{"compound": "MoReS₄", "space_group": "P-3m1", "method": "PBE+D3(BJ)", "cell volume per atom [Å3/atom]": 17.0}
{"compound": "Ti₂B", "space_group": "Fd-3m", "method": "PET-OMAD-S (machine-learned potential)", "cell volume per atom [Å3/atom]": 14.1}
{"compound": "TiSn₂S₆", "space_group": "P-3m1", "system": "(0001)-plane biaxial strain: -1.2%", "method": "PBE+D3(BJ)", "cell volume per atom [Å3/atom]": 20.8}
{"compound": "Au2HgSn", "space_group": "P-6m2", "system": "at 2 GPa", "method": "LDA", "cell volume per atom [Å3/atom]": 21.3}
{"compound": "TaVC2", "space_group": "R-3m", "method": "GGA-PBE", "cell volume per atom [Å3/atom]": 10.2}
{"compound": "ordered Sc₀.₅In₀.₅N", "space_group": "Cm", "method": "PET-MAD-S 1.6+D3(BJ) (machine-learned potential)", "cell volume per atom [Å3/atom]": 11.8}
{"compound": "Hg₂TeO₃", "space_group": "Pma2", "method": "PBE+D3(BJ)", "cell volume per atom [Å3/atom]": 20.0, "experiment": "volume 19.69 Å³/atom (diffraction)"}
{"compound": "In3Ga2P5", "space_group": "I-4m2", "system": "+1.2% uniaxial strain along [100]", "method": "LDA", "cell volume per atom [Å3/atom]": 23.1}
{"compound": "Hf₃Ni₂Al", "space_group": "Fd-3m", "method": "GGA-PBE", "cell volume per atom [Å3/atom]": 16.7}
{"compound": "MgS", "space_group": "P63mc", "method": "GGA-PBEsol", "cell volume per atom [Å3/atom]": 22.6, "experiment": "MgS (Fm-3m): volume 17.61 Å³/atom (diffraction)"}
{"compound": "orthorhombic GeTe", "method": "r2SCAN+rVV10", "cell volume per atom [Å3/atom]": 26.9, "experiment": "GeTe (Fm-3m): volume 27.27 Å³/atom (diffraction)"}
{"compound": "Sn3GeSi2N8", "space_group": "Pm", "system": "-1.6% biaxial strain in the (010) plane", "method": "PBE+D3(BJ)", "cell volume per atom [Å3/atom]": 13.6}